Computed values

Ag3Al5 (Pmmm) (on the lattice of Ag3Sn5) was studied in r2SCAN, where its mean distance to the nearest neighbour equals 2.981 Å and its mean distance from the Al site to its 12 nearest neighbours equals 3.255 Å.

AgGaTe2 (I-42d) (+0.5% uniaxial strain along [110]) was studied in r2SCAN, where its volume equals 30.7 Å³/atom. Measurements on unstrained AgGaTe2 (I-42d) find a volume of 29.51 Å³/atom (diffraction).

TeO2 (C2/c, No. 15) was studied in mBEEF, where its electron effective mass equals 0.50 m_e.

the lanthanum manganese palladium phosphide La2MnPd3P4 (P-4m2, No. 115) was studied in HSE06 (remark: not the ground state; doubtful), where its formation energy equals -1.12 eV/atom.

Within PET-OMat-S (machine-learned potential), the cobalt tin antimonide Co3Sn2Sb (P4/mmm, No. 123) is found to have a lowest optical phonon at the zone centre (negative if imaginary) of 40.92 cm⁻¹.

An ultrathin sheet of ordered GeS1.5Te0.5 was studied in r2SCAN, where its lattice constant a equals 3.454 Å, its lattice constant b equals 12.37 Å, its mean distance to the nearest neighbour equals 2.460 Å, its height between the outermost atoms equals 3.805 Å, its shortest distance from Te to its first shell of neighbours equals 2.752 Å and its longest distance from Te to its first shell of neighbours equals 2.824 Å.

Fe8Pt6CoPd (P-1) (at 10 GPa) was studied in HSE06, where its density of states within about 0.4 eV of the Fermi level equals 0.208 states/eV per atom, its spin polarisation near the Fermi level equals -20.82 % and its largest spin moment on one atom equals 3.543 μB.

the Nb-Co-Cu compound NbCoCu4 (F-43m, No. 216) was studied in r2SCAN, where its density of states within about 0.2 eV of the Fermi level equals 0.349 states/eV per atom.

Sc3SiS2 (Immm, No. 71) (-1% biaxial strain in the (001) plane) was studied in PET-OMat-S (machine-learned potential), where its energy relative to the unstrained cell equals 2.155 meV/atom and its mean in-plane stress, positive in tension equals -1.872 GPa.

Within r2SCAN+SOC, the rhodium nickel platinum germanide Rh4Ni3PtGe4 (P-43m, No. 215) is found to have a volume of 14.8 Å³/atom.

Within rVV10, C6H3I3 (C2/c, No. 15) is found to have a volume of 18.3 Å³/atom.

Within PET-OMat-S+D3(BJ) (machine-learned potential), Hg3Zn3S4Se2 (P3m1, No. 156) (-0.75% uniaxial strain along [11-20]) is found to have a volume of 23.6 Å³/atom.